Computed values

Calculations on cubic cobalt monosilicide (111)/cubic uranium dinitride (111) with r2SCAN+rVV10 with HSE06 band edges (remark: this method failed a lab check: a barrier's change between two metals on one substrate) yield a φBn of 0.232 eV and a φBp of 1.11 eV. With r2SCAN+rVV10, we obtain for trigonal silica(10-10) covered by cubic beryllium sulfide (110), coincidence cell 3 a shortest interatomic distance across the interface of 1.48 Å. With r2SCAN with HSE06 band edges, we obtain for a-SiO2 with a BiNi metal gate (remark: a learned potential made the glass; doubtful) a φBp of 5.16 eV. Calculations on rhombohedral cadmium chloride (0001) covered by hexagonal magnesium(0001) with r2SCAN+rVV10 yield a shortest interatomic distance across the interface of 3.50 Å and an interfacial dipole of -0.141 eV. Calculations on cubic NbIr3(100)/tetragonal copper zinc germanium selenide (001) with r2SCAN+rVV10 with HSE06 band edges (remark: this method failed a lab check: a barrier's change between two metals on one substrate) yield a φBn of 0.378 eV and a φBp of 0.418 eV. With r2SCAN with HSE06 band edges, we obtain for the potassium/InAlAs2(110) interface (remark: this method failed a lab check: a barrier's change between two contacts on one III–V crystal; this method failed a lab check: a barrier's change between two nitrides or other such compounds on Si or Ge) a φBn of 0.242 eV and a φBp of 1.12 eV. With r2SCAN+rVV10, we obtain for tetragonal tin dioxide (100) covered by cubic xenon(100) a work of separation W_sep of 0.149 J m⁻², a shortest interatomic distance across the interface of 3.33 Å and an interfacial dipole of -0.222 eV. Calculations on orthorhombic titanium monosilicide (001) covered by hexagonal beryllium(10-10), coincidence cell 3 with r2SCAN+rVV10 yield a work of separation W_sep of 3.31 J m⁻², a shortest interatomic distance across the interface of 2.13 Å and a contact potential Vc of 0.680 eV. Calculations on orthorhombic neodymium orthoborate (011) covered by tetragonal indium(101), coincidence cell 3 with r2SCAN+rVV10 (remark: this method failed a lab check: work of separation) yield a work of separation W_sep of 0.645 J m⁻². With r2SCAN+rVV10, we obtain for I41/amd Sn(100) on Pm-3m ZrIr3(111) a work of separation W_sep of 2.86 J m⁻², a shortest interatomic distance across the interface of 2.62 Å and a contact potential Vc of -0.637 eV. Calculations on cubic HfPdSn(100) covered by tetragonal Ba2Nb5O9(001) with r2SCAN+rVV10 yield a shortest interatomic distance across the interface of 2.12 Å and an interfacial dipole of -1.52 eV. With r2SCAN+rVV10, we obtain for F-43m YNiSb(110) on Pnma MoO3(100) a work of separation W_sep of 1.87 J m⁻², a shortest interatomic distance across the interface of 1.96 Å and an interfacial dipole of -2.68 eV. Calculations on orthorhombic ScAlN2(010) [wurtzite (10-10)] covered by cubic potassium iodide (100) with r2SCAN+rVV10 yield a work of separation W_sep of 0.878 J m⁻², a shortest interatomic distance across the interface of 2.79 Å and an interfacial dipole of -0.366 eV. With r2SCAN+rVV10, we obtain for P63/mmc Ti3SiC2(0001) on 6H SiC(0001)B a shortest interatomic distance across the interface of 2.30 Å and an interfacial dipole of -0.160 eV. Calculations on P-1 In4Sn3O12(01-1) on P-3m1 Hf2N2S(0001) with r2SCAN+rVV10 with HSE06 band edges yield a valence band lineup (In4Sn3O12 measured from Hf2N2S) of -2.11 eV and a conduction band lineup (In4Sn3O12 measured from Hf2N2S) of -1.08 eV. With r2SCAN+rVV10, we obtain for zinc-blende MgS an atomic volume of 22.5 Å^3/atom. In the lab, MgS (Fm-3m) shows a volume of 17.61 Å³/atom (diffraction).